First-principles data

TiW7 (Cmmm, orthorhombic), tantalum atom occupying a tungsten lattice site (site 1 of 4), 7.14% Ta by r2SCAN+D3(BJ)-ATM → density of states N(E) averaged over approximately EF ± 0.4 eV 0.563 states/eV per atom
B20 CoGe (P213, cubic) by DFT (PBE) → ΔEf -0.21 eV atom⁻¹
As4CdGe2Mg (I-4, tetragonal) by r2SCAN meta-GGA → volume per atom 25.0 A^3/atom
1T-PtSe2 (P-3m1), Te substituting for Se, 1 in 18 by PBE+D3(BJ) → ΔE_sub 0.12 eV
(11-20) AlInO3 surface (R3c, rhombohedral), 5.2 Å film by DFT (PBEsol) → ionisation energy 6.48 eV
(11-20) As2Ga3P surface (P3m1, trigonal), 7.9 Å film by DFT (PBE) → electron affinity χ 3.94 eV
Al2NP (R3m, rhombohedral), germanium atom occupying a phosphorus lattice site, 25% Ge by HSE06 hybrid DFT (remark: doubtful) → net magnetic moment of the simulation cell (spin only) 0.481 Bohr magnetons, maximum spin magnetic moment on a single atom 0.140 Bohr magnetons
L12 Pd3Sn (Pm-3m) by DFT (PBE) → volume per atom 16.5 A^3/atom [experiment: volume = 15.61 Å³/atom (diffraction)]
AlGaIn3P5 (Pm, monoclinic) by DFT (PBE) → calculated electronic band gap 0.75 eV
RbZn4As3 (P4/mmm) by r2SCAN meta-GGA → lattice parameter a 4.150 Å, lattice parameter c 10.40 Å [experiment: a = 4.171, c = 10.355 Å (200 K, diffraction)]
HgPd6Zn (P-6m2, hexagonal), neutral zinc on the palladium site (site 2 of 2), 24-atom cell, from the pure elements by DFT (PBEsol) (remark: doubtful: it includes the strain energy of another functional's geometry) → E_form -0.92 eV
(110) fluorite-type NiSi2 surface, 17.3 Å film by DFT (PBE) → calculated electronic band gap 0.00 eV
As3NSi3 (P63/m, hexagonal) by PET-MAD-S 1.6 (machine-learned potential) → elastic stiffness coefficient c44 41.06 GPa, ν (Hill average) 0.289, longitudinal wave velocity of the polycrystalline aggregate 5.870 km s⁻¹, polycrystalline transverse sound velocity 3.199 km s⁻¹, elastic Debye temperature θD 388.1 K
PtS2Se2Ti (P-3m1, trigonal) by rev-vdW-DF2 → density of states N(E) averaged over approximately EF ± 0.4 eV 0.407 states/eV per atom
(100) HLaS surface (P4/nmm, tetragonal), 16.3 Å film by r2SCAN+SOC → calculated direct gap Eg,dir 0.862 eV
BaO6SrTi2 (R3m, rhombohedral), chlorine atom occupying an oxygen lattice site (6-fold site), 1 in 18 by revPBE (remark: doubtful: it includes the strain energy of another functional's geometry) → ΔE_sub 2.98 eV